LaMnCuC (space group P4/nmm) by r²SCAN → V/N 15.7 Å³ per atom
SrEuCu2S2F2 (space group #99) by r²SCAN → V/N 16.6 Å³ per atom
Y4ZnN3 (space group P63/mmc) by r²SCAN → V/N 17.2 Å³ per atom
Mg8CuGa2 (space group #12) by r²SCAN → V/N 19.7 Å³ per atom
Li3Tb3ZrS8 (space group R-3m) by r²SCAN → V/N 21.5 Å³ per atom
YPtAg2 (space group #139) by r²SCAN → V/N 18.8 Å³ per atom
Sr2Rh3Ga (space group R-3m) by r²SCAN → V/N 19.1 Å³ per atom
KMgVCl6 (space group #15) by r²SCAN+U+rVV10 → V/N 26.1 Å³ per atom
K2MgHF3 (space group #71) by r²SCAN → V/N 14.6 Å³ per atom
Mg2ZnAl2 (space group C2/c) by r²SCAN → V/N 19.3 Å³ per atom
SrPt3Ga2 (space group #191) by r²SCAN → V/N 18.4 Å³ per atom
TlGa2NpBr6 (space group P21/c) by r²SCAN+U → V/N 35.2 Å³ per atom
LaV3O9 (space group #20) by r²SCAN → V/N 16.2 Å³ per atom
Hf4Zr2Ga3N3 (space group #15) by r²SCAN → V/N 15.6 Å³ per atom
Fe8Ge (space group I4/mmm) by r²SCAN → V/N 12.1 Å³ per atom
ScCoRh2Ga4 (space group #166) by r²SCAN → V/N 14.9 Å³ per atom
Ti4FeCo (space group #123) by r²SCAN → V/N 14.4 Å³ per atom
Y3Ru2Al9 (space group Immm) by r²SCAN → V/N 18.2 Å³ per atom
NaSeS2 (space group C2/c) by r²SCAN+rVV10 → V/N 24.2 Å³ per atom
KAg2NpBr8 (space group #2) by r²SCAN+U → V/N 34.3 Å³ per atom
SrYGa (space group #63) by r²SCAN → V/N 34.2 Å³ per atom
SrAuZn2Al (space group #44) by r²SCAN → V/N 20.8 Å³ per atom
Ra2MnBr6 (space group #14) by r²SCAN+U+rVV10 → V/N 33.6 Å³ per atom
ErNiIn (space group #189) by r²SCAN → V/N 19.4 Å³ per atom
Ca2IrAuC (space group P4/mmm) by r²SCAN → V/N 20.0 Å³ per atom
C14H16O8S (space group #4) by r²SCAN+rVV10 → V/N 9.3 Å³ per atom
SrRh4P2 (space group #136) by r²SCAN → V/N 15.6 Å³ per atom
Y2WCrSi2C (space group #8) by r²SCAN → V/N 16.8 Å³ per atom
Rb3VTe2Se2 (space group #42) by r²SCAN+rVV10 → V/N 37.6 Å³ per atom
PtAl (space group #12) by r²SCAN → V/N 14.6 Å³ per atom
BaAu (space group Pnma) by r²SCAN → V/N 33.5 Å³ per atom [lab value: volume = 32.83 Å³/atom (diffraction)]
Ca2Ni4GaAs3 (space group #115) by r²SCAN → V/N 16.0 Å³ per atom